First-principles data

Y3Pd2Ge4 (C2/m); r²SCAN; colour CIELAB (L*): 74; colour CIELAB (a*): 3; colour CIELAB (b*): 9; colour CIELAB (C*): 10
monoclinic La5O10Te2Cl3 (C2/m, no. 12); r²SCAN; volume: 19 Å³ per atom
tetragonal In4Pd2Sc (P4/mmm, no. 123); r²SCAN; wavelength (dip in reflectance): 440 nm; reflectance (dip in reflectance): 44 %
orthorhombic Tl4RbBr5 (Immm, no. 71); HSE06; calculated least direct gap: 3.16 eV; calculated band gap with spin-orbit coupling: 2.89 eV; calculated least direct gap with spin-orbit coupling: 2.89 eV
orthorhombic Rh2MgSr2 (Immm, no. 71); r²SCAN; mean Bader basin volume (Sr): 20.1 Å³; mean Bader basin volume (Mg): 9.7 Å³; mean Bader basin volume (Rh): 34.8 Å³
V5Ru6Si (P2/m); r²SCAN; net magnetic moment: 0.0 μB per atom
Ga2SeS2 (I41md); r2SCAN+SOC; valence spin splitting: 0.00 meV; conduction spin splitting: 0.00 meV
monoclinic UNaBrCl4 (C2/m, no. 12); r2SCAN+U; electron density of states mass: 12 m_e; effective density of conduction states at 300 K: 1.1e+21 per cm³; distance to the next conduction band of its spin: 0.01 eV; distance to the conduction bottom of the other spin: 0.97 eV; hole mass: 23 m_e; hole density of states mass: 11 m_e
tetragonal Sn6Rh4Mg (I-42m, no. 121); r²SCAN; states at the Fermi level: 0.24 per eV per atom
tetragonal Pd4CaSi2 (P42/mnm, no. 136); r²SCAN; interband ε2 (0.5 eV): 61; interband ε2 (0.75 eV): 42; interband ε2 (1 eV): 36; interband ε2 (1.25 eV): 27; interband ε2 (1.5 eV): 26; interband ε2 (2 eV): 16
tetragonal Mn3Si (I4/mmm, no. 139); r²SCAN; states at the Fermi level: 0.40 per eV per atom
rhombohedral Fe9ZrMg2 (R-3m, no. 166); r²SCAN; nearest neighbours (Fe–Fe): 2.44 Å; nearest neighbours (Mg–Fe): 2.86 Å; nearest neighbours (Zr–Fe): 2.86 Å
trigonal BaMgBe2B2O6F2 (P-3c1, no. 165); r²SCAN; nearest neighbours (B–O): 1.38 Å; nearest neighbours (Be–F): 1.62 Å; nearest neighbours (Mg–O): 2.11 Å; nearest neighbours (Ba–F): 2.70 Å
orthorhombic NbMg2N3 (Cmc21, no. 36); r²SCAN; field gradient Vzz (Mg): -0.85 ×10²¹ V/m²; field gradient's asymmetry (Mg): 0.80; quadrupole coupling size (Mg): 4.07 MHz; highest NQR line (Mg): 1.11 MHz; field gradient Vzz (Nb): 6.06 ×10²¹ V/m²; field gradient's asymmetry (Nb): 0.71
orthorhombic TbAsSe (Pnma, no. 62); r²SCAN; colour CIELAB (L*): 72; colour CIELAB (a*): -1; colour CIELAB (b*): 10; colour CIELAB (C*): 10
monoclinic C5H9NO2PbS (P21, no. 4); r2SCAN+rVV10; volume: 10 Å³ per atom [lab value: volume = 9.93 Å³/atom (123 K, diffraction)]
rhombohedral Al4PtBaGe2 (R-3m, no. 166); r²SCAN; interband ε2 (3 eV): 11; interband ε2 (5 eV): 8.6
tetragonal HgRbFrF4 (I4mm, no. 107); r2SCAN shifted to the HSE06 gap; refractive index at long wavelengths: 1.59; electronic permittivity: 2.52; refractive index at 589 nm: 1.61; birefringence at long wavelengths: 0.004; birefringence at 589 nm: 0.002; Abbe number: 42
triclinic C16H12NiO12 (P-1, no. 2); r2SCAN+rVV10; electrons per atom (filled shells, Ni 3d): 8.2; band centre from the valence band top (filled shells, Ni 3d): -0.98 eV; electrons per atom (filled shells, H 1s): 0.5; band centre from the valence band top (filled shells, H 1s): -7.07 eV; electrons per atom (filled shells, C 2p): 2.3; band centre from the valence band top (filled shells, C 2p): -5.71 eV
cubic PdCaSi (P213, no. 198); r²SCAN; electrons per atom (filled shells, Pd 4d): 9.4; band centre from the Fermi level (filled shells, Pd 4d): -3.96 eV; electrons per atom (filled shells, Si 3p): 3.3; band centre from the Fermi level (filled shells, Si 3p): -2.72 eV
tetragonal Ag3Zr4 (I4/mmm, no. 139); r²SCAN; plasma frequency: 3.52 eV; rms Fermi velocity: 4.44 ×10⁵ m/s; resistivity times mean free path: 18.3 ×10⁻¹⁶ Ω m²; lowest plasma frequency: 2.80 eV; highest plasma frequency: 3.83 eV; resistivity times mean free path along best axis: 15.1 ×10⁻¹⁶ Ω m²
rhombohedral Zn2AgMg4Sr (R-3m, no. 166); r²SCAN; wavelength (dip in reflectance): 700 nm; reflectance (dip in reflectance): 72 %
Ca2Pt4InAl3 (P-4m2); r²SCAN; volume: 20 Å³ per atom
orthorhombic AlSc3Si2 (Immm, no. 71); r²SCAN; electrons per atom (filled shells, Sc 3d): 1.9; band centre from the Fermi level (filled shells, Sc 3d): -1.83 eV; electrons per atom (filled shells, Al 3p): 2.3; band centre from the Fermi level (filled shells, Al 3p): -3.51 eV; electrons per atom (filled shells, Si 3p): 3.3; band centre from the Fermi level (filled shells, Si 3p): -2.59 eV
BaGe(IO3)6 (R3); r²SCAN; quadrupole coupling size (Ge): 0.633 MHz; highest NQR line (Ge): 0.106 MHz
HfNbSn (I4/mmm); r²SCAN; mean Bader basin volume (Hf): 17.0 Å³; mean Bader basin volume (Nb): 18.0 Å³; mean Bader basin volume (Sn): 27.6 Å³
beta-BaB4O7; r²SCAN; gap slope with pressure: 28.0 meV/GPa; calculated gap slope with log volume: -4.87 eV; calculated least direct gap slope with log volume: -5.02 eV; hydrostatic bulk modulus: 174 GPa
CoMn2S4 (C2/m); r²SCAN; magnetisation: 0.51 T; spin polarisation at Fermi level: 98 %
monoclinic OsNaCl5 (C2/c, no. 15); r2SCAN+rVV10; cohesive energy with spin-orbit coupling: 3.29 eV/atom
tetragonal Pd7Y3Ge2 (I4/mmm, no. 139); r²SCAN; states at the Fermi level: 0.51 per eV per atom
InAlTeO6 (P-31c); HSE06; calculated least direct gap: 4.09 eV; calculated band gap with spin-orbit coupling: 3.95 eV; calculated least direct gap with spin-orbit coupling: 4.09 eV
rhombohedral AuPd6Ba2B (R-3m, no. 166); r²SCAN; unscreened plasma energy of free electrons: 2.69 eV; sunlight absorbed by an opaque piece: 46 %; daylight through a 10 nm film: 26 %; width of hyperbolic range: 0.00 eV; mean interband ε2 from 800 to 2500 nm: 29